Calculated properties

HSE06 gives Pb2Sn2S2TeSe (#25) (remark: doubtful: the step to a band edge, which was taken from another method's bands, may not hold here) a computed band gap of 0.41 eV.

PBE+D3(BJ) predicts that HfPtS4 (#10) has a computed band gap of 0.64 eV.

rVV10 gives HfPtSi2 (#31) a computed band gap of 0.00 eV.

GW (G₀W₀@PBE) gives HfSSe (#156) (uniaxial strain ∥ [0001]: -1.5%) a computed band gap of 1.31 eV.

PBEsol predicts that CdSnO3 (R32) (+2.25% uniaxial strain along [1-100], other dimensions held) has a computed band gap of 0.35 eV. Experimentally, unstrained CdSnO3 (Pnma) has a band gap of 3.0 eV (powder).

r2SCAN+rVV10 predicts that niobium diselenide (NbSe2) (#194) has a computed band gap of 0.00 eV. As measured, NbSe2 (P63/mmc) has a band gap of 0 eV (a metal, no gap).

HSE06 gives ScGaN2 (#123) a computed band gap of 0.67 eV.

PBEsol predicts that AlNbO2Se2 (Cmmm) has a computed band gap of 0.00 eV.

HSE06@PBE predicts that Li2TaSbO6 (R3) (at 12 GPa) has a computed band gap of 5.14 eV.

TPSS predicts that LiAg2Al (#123) (P4/mmm site ordering, fraction of unlike pairs = 67%) has a computed band gap of 0.00 eV.

PBE predicts that Ti3CrN4 (#12) has a computed band gap of 0.00 eV.

PBE+D3(BJ) gives HfTi4Se10 (P-3m1) (at 4.5 GPa) a computed band gap of 0.00 eV.

GW (G₀W₀@PBE) predicts that anatase (titanium dioxide) (under 3 GPa pressure) has a computed band gap of 3.57 eV. As measured, TiO2 (anatase, I41/amd) at ambient pressure has a band gap of 3.2 eV (bulk value).

RPBE gives Ga3Al3As5Sb (Cm) (+2% biaxial strain in the (001) plane) a computed band gap of 0.53 eV.

HSE06 gives Ga3AlN3Sb (#156) a computed band gap of 0.00 eV.

HSE06@PBE gives BaHg2Si2Se7 (#7) ((001) biaxial strain, ε = +3%) a computed band gap of 1.89 eV.

HSE06@PBE gives NaPF4 (Cmcm) (on the lattice of NaBF4) a computed band gap of 4.48 eV.

LDA predicts that AlGa3Sb4 (Cm) (remark: doubtful: the gap is so narrow that the bands may be crossed or inverted) has a computed band gap of 0.13 eV.

revPBE gives Pt2AgCu3 (#6) a computed band gap of 0.00 eV.

HSE06 predicts that InGaAl2Sb4 (#156) (ε_biax = -3% in the (0001) plane, all other strains zero) has a computed band gap of 0.82 eV.

GFN1-xTB (tight binding) gives Ge5Si6C5 (#8) (under 4 GPa pressure) a computed band gap of 0.00 eV.

HSE06 gives a nanosheet of InGaS2 (constrained to the InGaSe2 lattice) a computed band gap of 2.18 eV.

PBE0@PBE predicts that Ca4CBr4 (#139) has a computed band gap of 1.64 eV.

PBE gives AlBAs2 (#12) a computed band gap of 0.00 eV.

mBJ predicts that TaVSe5 (#6) has a computed band gap of 0.00 eV.

r2SCAN+rVV10 gives a sheet of WReSe4 (+3.6% biaxial strain in its plane) a computed band gap of 0.00 eV.

PBE+D3(BJ) gives PbZrO2Br2 (#99) a computed band gap of 1.90 eV.

vdW-DF-cx gives Mn2Ni4CdGa (#166) (constrained to the Mn2Ni4InGa lattice) a computed band gap of 0.00 eV.

WC predicts that Ba2ScGaO4F2 (#139) has a computed band gap of 3.30 eV.

PBEsol gives Re6IrPd (P-6m2) (on the lattice of Mn6IrPd) a computed band gap of 0.00 eV.

HSE06 predicts that WMoSe2Te2 (#156) (uniaxial strain ∥ [11-20]: -1.5%) has a computed band gap of 0.93 eV.

PBE predicts that Ti4NbN5 (#12) ((100) biaxial strain, ε = +1.5%) has a computed band gap of 0.00 eV.